DFT results

With MACE-MPA-0 (machine-learned potential), we obtain for a neutral Al interstitial in In2GaAlN4 (space group Pm) (32-atom cell, from the pure elements) a defect formation energy of 3.0 eV.

Calculations on Br substituting for Se (site 5 of 7) in Ta2W2Se7Te (space group P3m1) (1 in 21) with PBE+D3(BJ) yield a cell parameter a of 3.381 Å, a lattice parameter c of 25.42 Å, a mean dopant–neighbour distance over the 3 closest atoms of 2.631 Å and a ΔV/V (per-atom volumes) of -0.561 %.

With GGA-PBE, we obtain for the (010) surface plane of Ti2SiGe (space group C2/m, #12) (5.5 Å film) an average nearest-neighbor distance of 2.639 Å, a separation of the film's two opposite outermost atomic planes of 3.943 Å and a minimum atomic pair distance r_min of 2.566 Å.

Calculations on a sheet of BiSbTe3 (space group R3m) (2 layers) with SCAN yield an ionization potential of 4.9 eV.

Calculations on a neutral O vacancy (next to 1 Si) in Sn2GeSiO8 (space group Pmmm) (24-atom cell) with GGA-PBE yield a max. displacement of host atoms of 0.337 Å.

Calculations on the (100) surface plane of 2H AlCu3 martensite (8.5 Å film) with GGA-PBE yield a workfunction of 4.8 eV.

With TPSS, we obtain for the (001) surface of LaNbO4 (space group I41/a) (5.9 Å film) an ionization potential of 6.8 eV.

With PBEsol0, we obtain for SnPbCl4 (space group R-3m, #166) a theoretical electronic band gap of 4.5 eV.

With PBE+D3(BJ), we obtain for the (0001) surface plane of hexagonal close-packed Zn (12.3 Å film) a surface energy per unit area of 0.8 J m⁻². Experimentally, it has a surface energy of 0.575 J/m² (hcp, single crystal, (0001) face, cleavage).

With GGA-PBE, we obtain for neutral H_i in Al2NP (space group R3m, #160) (28-atom cell, from the pure elements) (remark: doubtful: it includes the strain energy of another functional's geometry) a defect formation energy of 0.9 eV.

With GGA-PBE, we obtain for the (001) surface plane of NbTa2Si6 (space group C222, #21) (6.6 Å film) a workfunction of 4.3 eV.

Calculations on neutral V_Cu (site 1 of 4) in Cu7Pd (space group Pmmm, #47) (32-atom cell) with WC yield a density of states within about 0.4 eV of the Fermi energy of 0.311 states/eV per atom.

Calculations on neutral Ga_i in BiGa2Se4 (space group P4/nnc, #126) (28-atom cell, from the pure elements) with PET-OMat-S (machine-learned potential) yield a defect formation energy of 0.2 eV.

Calculations on PtSe2 (space group Pa-3, #205) with GGA-PBEsol yield a V/N of 19 Å³ per atom. Experimentally, PtSe2 (P-3m1) has a volume of 20.18 Å³/atom (diffraction).

With SCAN, we obtain for In3ScO6 (space group Pc, #7) an electron effective mass m* of 0.28 m0.

With LDA, we obtain for HfSSe (space group C2/m, #12) a theoretical minimum direct band gap of 0.454 eV.